First-principles data

Q: What does PET-OMat-S (machine-learned potential) give for B2 cobalt monosilicide (uniaxial strain ε = +1% along [001]) (remark: without LO-TO splitting)?
A: The highest-frequency Γ mode without LO–TO splitting is 268 cm-1.
In experiments on unstrained CoSi (B20 cubic, P213), the highest zone-centre phonon is 423.4 cm⁻¹ (single crystal, 40 K, inelastic neutron scattering).

Task: estimate the GFN1-xTB (tight binding) result for Ge3Si (Imm2, no. 44).
Answer: maximum phonon frequency at Γ (simulation cell) 323.4 cm-1 and ΔH_mix from the P63/mmc end members Si and Ge -34.59 meV per atom

Q: What does HISS+SOC give for AgAl2CuSe4 (I-42m, no. 121)?
A: The calculated lowest direct band-gap energy E_dir is 2.233 eV and the reciprocal of the direction-averaged inverse hole effective mass is 0.424 m₀.

Q: What does r2SCAN give for InNb3 (Cmcm, no. 63)?
A: The electron-phonon coupling parameter is 0.427 and the electronic mean free path at T = 300 K is 3.808 nm.

Task: estimate the PBEsol result for In3N7Sc4 (R-3m, no. 166).
Answer: min. optical phonon freq. at Γ (imag. as negative) 70.73 cm-1

Task: estimate the HSE06 result for tetragonal bismuth oxybromide (P4/nmm, no. 129) (remark: doubtful: it relaxed to a cell whose proportions differ from the given one's by over 8%).
Answer: calculated band-gap energy 3.28 eV
Experimentally, BiOBr (P4/nmm) has an optical gap of 2.84 eV (Tauc plot).

Task: estimate the PET-OMAD-S (machine-learned potential) result for BaCuZn3 (I4mm, no. 107) (remark: doubtful: it relaxed to a cell whose proportions differ from the given one's by over 8%).
Answer: min. optical phonon freq. at Γ (imag. as negative) 63.92 cm-1

Task: estimate the LDA result for Au2Ti (I4/mmm, no. 139) (uniaxial strain ε = +2.4% along [100]).
Answer: net spin moment 0.00 Bohr magnetons per atom

Task: estimate the r²SCAN+SOC result for GePb5Sn2 (R3m, no. 160).
Answer: heat of formation 0.15 eV/atom

Task: estimate the r2SCAN result for C2HgN2S2 (P2_1/c, no. 14).
Answer: calculated band-gap energy 2.68 eV

Q: What does HSE06 give for AgSn2 (I4/mcm, no. 140) (with the lattice vectors of AgIn2)?
A: The calculated band-gap energy is 0.00 eV.

Q: What does LDA (VWN) give for TiReSSe3 (P3m1)?
A: The net spin moment is 0.00 Bohr magnetons per atom.

Task: estimate the r2SCAN result for BrIP2Sr4 (R-3m, no. 166).
Answer: me* 0.45 m₀

Q: What does MACE-MPA-0+D3(BJ) (machine-learned potential) give for In3Ga4P6As (R3m) (remark: without LO-TO splitting)?
A: The highest-frequency Γ mode without LO–TO splitting is 367 cm-1.

Q: What does Stillinger-Weber (force field) give for STe2Zn3 (P3m1, no. 156)?
A: The elastic constant C44 is 25.58 GPa, the Poisson's ratio νH in the Hill approximation is 0.329, the isotropic aggregate VP is 4.889 km s⁻¹, the speed of sound (shear waves, polycrystal) is 2.468 km s⁻¹ and the elastic-constant Debye temperature TD is 279.9 K.

Q: What does LDA give for Cd3CoNi2 (P4/mmm, no. 123)?
A: The electronic density of states near the Fermi level (within about 0.2 eV) is 0.725 states/eV per atom.

Q: What does WC give for MgCd4Se2Te3 (I-4m2)?
A: The mean atomic volume is 30.9 Å3/atom.

Q: What does mBJ give for Mg5SSe4 (I4/mmm, no. 139) (+1.5% (001) biaxial strain, out-of-plane dimension fixed)?
A: The calculated band-gap energy is 2.85 eV.

Task: estimate the r2SCAN result for HgCl2 (mercuric chloride) (P3m1, no. 156) (remark: doubtful: it includes the strain energy of another functional's geometry).
Answer: heat of formation -0.72 eV/atom
When HgCl2 (Pnma) is measured, the formation enthalpy is -230.1 kJ/mol (298.15 K).

Task: estimate the HSE06 result for thortveitite (scandium disilicate) (uniaxial strain ε = +0.5% along [001]).
Answer: calculated lowest direct band-gap energy E_dir 6.571 eV

Q: What does r2SCAN give for zincblende GeSn?
A: The mean atomic volume is 28.8 Å3/atom.

Q: What does PBEsol give for AgZn2AlSe2S2 (Fmm2)?
A: The polycrystalline shear modulus in the Voigt-Reuss-Hill approximation is 25.45 GPa, the Hill-averaged Young's modulus is 68.07 GPa, the maximum phonon frequency at Γ (simulation cell) is 411.2 cm-1, the enthalpy of mixing ΔH_mix from the I-42m end members AgZn2AlSe4 and AgZn2AlS4 is 7.622 meV per atom, the Poisson's ratio νH in the Hill approximation is 0.338 and the isotropic aggregate VP is 4.696 km s⁻¹.

Q: What does HSE06 give for CuFeHf2 (Fm-3m, no. 225)?
A: The electronic density of states near the Fermi level (within about 0.2 eV) is 0.590 states/eV per atom, the spin polarization around the Fermi energy is -16.91 %, the polycrystalline shear modulus in the Voigt-Reuss-Hill approximation is 37.19 GPa, the Hill-averaged Young's modulus is 101.3 GPa, the elastic constant C11 is 179.0 GPa and the elastic constant C12 is 94.16 GPa.

Q: What does r2SCAN give for Al4Ir (R-3m, no. 166)?
A: The min. optical phonon freq. at Γ (imag. as negative) is 92.01 cm-1.